First-principles data

1. ordered Mg₀.₅Zn₀.₅O (R3m), ε_biax = -0.8% in the (0001) plane: DFT (PBEsol) lowest q = 0 optical phonon frequency ν_opt (minus sign if imaginary) 112.5 cm^-1, mean electronic dielectric constant ε∞ 3.845
2. M'-type GdTaO₄, ε_biax = +2% in the (001) plane: DFT (PBEsol) magnetic moment per atom 1.2 μ_B/atom [experimental value: unstrained GdTaO4 (C2/c): saturation moment per atom = 1.147 μB (powder, saturating magnetisation at 2 K and 9 T)]
3. SnO₂ (P6₂22), lattice fixed to that of TiO₂: DFT-LDA theoretical bandgap 2.3 eV [experimental value: SnO2 (phase not stated): band gap = 3.5 eV (approximate value, undoped n-type)]
4. ScNi₅ (P6/mmm): DFT (PBE) mean density of states in a window of roughly ±0.2 eV centred on EF 1.003 states/eV per atom, spin polarization around the Fermi energy -29.24 %, max. atomic spin moment ms 0.365 μB
5. Au (Fm3̄m): EAM (force field) Voigt–Reuss–Hill shear modulus 27.53 GPa, Hill Young's modulus EH 78.29 GPa, elastic stiffness constant C11 186.5 GPa, elastic stiffness constant C12 157.5 GPa, elastic stiffness constant C44 42.21 GPa, νH 0.422 [experimental value: shear modulus = 28 GPa (fcc, polycrystal), Young's modulus = 78 GPa (fcc), C11 = 192.9 GPa (single crystal), C12 = 162 GPa (cubic, 298 K), C44 = 42 GPa (fcc), Poisson's ratio = 0.44 (fcc)]
6. MgSiP₂ (R3̄m): DFT (PBEsol) DOS(EF) 0.389 states/eV per atom, mean carrier speed at the Fermi energy 8.231 10⁵ m/s, energy relative to the Pna21 phase 143.0 meV atom⁻¹
7. KLaTi₂O₆ (Pmm2), [001]–[010] shear strain: +5.4%: DFT (PBEsol) electron band mass 0.61 m_0
8. Cu (Fm-3m): CHGNet 0.3.0 (machine-learned potential) Voigt–Reuss–Hill shear modulus 31.09 GPa, Hill Young's modulus EH 87.95 GPa, elastic stiffness constant C11 188.7 GPa, elastic stiffness constant C12 161.8 GPa, elastic stiffness constant C44 53.99 GPa, νH 0.414 [experimental value: shear modulus = 45 GPa (fcc), Young's modulus = 120 GPa (fcc), C11 = 169 GPa, C12 = 123 GPa (fcc, single crystal, 298 K), C44 = 75.4 GPa (cubic, single crystal, 298 K), Poisson's ratio = 0.34 (fcc, 293 K)]
9. InGe₂TaO₆ (Fm3̄m): MACE-MPA-0 (machine-learned potential) ΔEf -1.6 eV per atom
10. TiTaS₂Te₂, 2D slab, lattice fixed to that of HfTaS₂Te₂: PBEsol+SOC electron work function 4.8 eV
11. NbAs (I41md): r2SCAN meta-GGA lowest q = 0 optical phonon frequency ν_opt (minus sign if imaginary) 148.6 cm^-1
12. CaPbHf2O6 (Pmm2): MACE-MPA-0 (machine-learned potential) ΔEf -3.1 eV per atom
13. ordered BaZr₀.₅Ti₀.₅O₃ (P4/mmm), under an applied pressure of 10 GPa: DFT (PBE) theoretical minimum direct band gap 2.062 eV
14. TaW₂N₃ (P6̄2c), (0001) plane strained biaxially by +2.4%, remaining dimensions unchanged: DFT (PBEsol) mean density of states in a window of roughly ±0.4 eV centred on EF 0.474 states/eV per atom, strain energy Es 30.93 meV atom⁻¹, mean in-plane stress σ∥ (positive = tensile) 19.34 GPa
15. RbAgI₂ (P3̄m1): PET-MAD-S 1.6 (machine-learned potential) lowest q = 0 optical phonon frequency ν_opt (minus sign if imaginary) 49.21 cm^-1
16. ScAuGe (P6₃mc), ε_biax = +3% in the (112̄0) plane: DFT (PBEsol) strain energy Es 14.71 meV atom⁻¹, mean in-plane stress σ∥ (positive = tensile) 4.066 GPa
17. PbSrZr₂O₆ (Amm2): DFT (PBE) average volume per atom 15 A^3/atom
18. ScCu₂GaO₄ (P3̄m1): DFT (PBE) elastic stiffness constant C33 397.6 GPa, elastic stiffness constant C44 25.35 GPa, νH 0.341, longitudinal sound speed in the polycrystalline material 6.300 km/s, vt (polycrystal) 3.098 km/s, elastic Debye temperature θD 449.6 K
19. AlB₂P₃ (P3m1), under uniaxial strain of +0.5% in the [0001] direction: DFT (PBEsol) (remark: doubtful: the gap is so narrow that the bands may be crossed or inverted) theoretical bandgap 0.0 eV
20. Cs₂CaSnBr₆ (P4/mmm), under an applied pressure of 1 GPa: SevenNet-l3i5 (machine-learned potential) average volume per atom 38 A^3/atom
21. Ru₂NiAl (Fm3̄m): SevenNet-l3i5 (machine-learned potential) bulk modulus B0 238 GPa
22. Pb3SnTi2O9 (P4mm), -1.5% biaxial strain in the (001) plane, other dimensions held: HSE03 theoretical bandgap 2.6 eV
23. CoNiSi4 (R-3m), +1% biaxial strain in the (10-10) plane: CHGNet 0.3.0 (machine-learned potential) strain energy Es 0.825 meV atom⁻¹, mean in-plane stress σ∥ (positive = tensile) 0.980 GPa
24. Fe₂CoNi (P4/mmm): EAM (force field) average volume per atom 11 A^3/atom